zinc silicon nitride (No. 160), biaxially strained by -3% in the (0001) plane
functional: revPBE+D3(BJ)
volume: 10.0 Å³/atom

BaSr (No. 221)
functional: GGA-PBEsol
volume: 55.0 Å³/atom

dicalcium silicide (No. 225)
functional: LDA
volume: 28.8 Å³/atom

LuN<sub>2</sub> (No. 225)
functional: GGA-PBEsol
volume: 12.3 Å³/atom

calcium carbodiimide (No. 166)
functional: LDA
volume: 13.8 Å³/atom
measured: volume = 14.54 Å³/atom (diffraction)

B2 MgLa (No. 221), -2% strain applied along the [001] axis
functional: PET-OMat-S (machine-learned potential)
volume: 31.2 Å³/atom
measured: unstrained MgLa (Pm-3m): volume = 31.17 Å³/atom (diffraction)

niobium hemicarbide (No. 164)
functional: BLYP
volume: 14.7 Å³/atom

CaGe2 (P-3m1)
functional: PET-OMAD-S (machine-learned potential)
volume: 22.5 Å³/atom